{"formula": "PrFeSiGe", "sg": "Amm2", "case": "-3% uniaxial strain along [001]", "xc": "PBEsol", "lattice constant a [Å]": 4.079, "lattice constant b [Å]": 4.052, "lattice constant c [Å]": 16.27, "density [g/cm³]": 7.348, "mean distance to the nearest neighbour [Å]": 2.485, "shortest distance from Fe to its first shell of neighbours [Å]": 2.260}
{"formula": "SnSSe", "sg": "P6_3mc", "case": "+2% biaxial strain in the (0001) plane", "xc": "rev-vdW-DF2", "computed band gap [eV]": 0.42, "experimental value": "SnSSe (alloy, P-3m1): band gap 1.59 eV (nanostructure, diffuse reflectance)"}
{"formula": "HfRh2P2", "sg": "P-3m1", "xc": "LDA", "computed band gap [eV]": 0.00}
{"formula": "CePdAs2", "sg": "P4/nmm", "xc": "HSE06", "remark": "doubtful: it includes the strain energy of another functional's geometry", "formation energy [eV per atom]": -1.12}
{"formula": "HfAgGe2", "sg": "P4/nmm", "xc": "LDA", "volume [Å³ per atom]": 16.8}
{"formula": "La2ScAlO6", "sg": "I4/m", "case": "on the lattice of La2LuAlO6", "xc": "r²SCAN", "onset of strong absorption (10 per μm) [eV]": 4.915, "reflectance at 589 nm [%]": 13.96, "refractive index at 589 nm": 2.193, "extinction coefficient at 589 nm": 0.000, "refractive index at 193 nm": 2.545, "extinction coefficient at 193 nm": 0.891}
{"formula": "Na2BiSbO4", "sg": "C2", "xc": "evGW0@PBEsol", "computed smallest direct gap [eV]": 2.267}
{"formula": "NaVS2", "sg": "R3m", "xc": "PBEsol", "remark": "not the ground state", "lattice constant a [Å]": 3.506, "lattice constant c [Å]": 19.88, "density [g/cm³]": 3.250, "mean distance to the nearest neighbour [Å]": 2.520, "shortest distance from S to its first shell of neighbours [Å]": 2.421, "longest distance from S to its first shell of neighbours [Å]": 2.427, "experimental value": "a = 3.346, c = 21.02 Å (diffraction)"}
{"formula": "ordered Mg0.5Zn0.5O", "sg": "P3m1", "case": "+3% uniaxial strain along [11-20]", "xc": "LDA+U", "volume [Å³ per atom]": 11.1}
{"formula": "Fe2TlTe3", "sg": "Cmcm", "xc": "LDA", "density of states within about 0.4 eV of the Fermi level [states/eV per atom]": 0.842, "spin polarisation near the Fermi level [%]": -10.14, "largest spin moment on one atom [μB]": 1.537}
{"formula": "CuAl8", "sg": "I4/mmm", "xc": "MS0", "density of states within about 0.2 eV of the Fermi level [states/eV per atom]": 0.318}
{"formula": "Cr3W6Mo2", "sg": "C2/m", "xc": "r²SCAN", "volume [Å³ per atom]": 14.8}